compound, symmetry, case, functional, remark, formation energy [eV per atom], observed
Ge5Si7, "R3, #146", -, PBEsol, -, 0.0, -
BiSbSeTe2, "R3m, #160", -, LDA, -, -0.2, -
Ge2Sn3SiN8, Cm, -, PET-OMat-S (machine-learned potential), -, 0.0, -
GaIn2AlP3As, "P1, #1", -, PET-OMat-S (machine-learned potential), -, -0.3, -
Al3Ga5Te2Se2S4, P1, -, LDA, -, -0.6, -
Ca4SiI3Br, "P-43m, #215", -, LDA, -, -1.2, -
Pb5Se4Te, "C2/m, #12", -, optB86b-vdW, doubtful: it includes the strain energy of another functional's geometry, -0.5, -
B3 zinc oxide, -, -, RPBE, doubtful: it includes the strain energy of another functional's geometry, -1.3, "ZnO (hexagonal, P63mc): formation enthalpy = -350.5 kJ/mol (298 K)"
BiSb3Se2Te4, "Pm, #6", "two-dimensional structure, 1-layer slab", PBE+D3(BJ), -, -0.1, -
Zn4Li4As3P, "P-43m, #215", -, LAK, doubtful: it includes the strain energy of another functional's geometry, -0.6, -
Bi3Se4, "R-3m, #166", -, r²SCAN+rVV10, -, -0.3, "formation enthalpy = -204.5 kJ/mol (powder, 298 K, EMF of concentration cells)"
GeBiSbTe4, R3m, "sheet, 1 layer", optB88-vdW, -, -0.1, -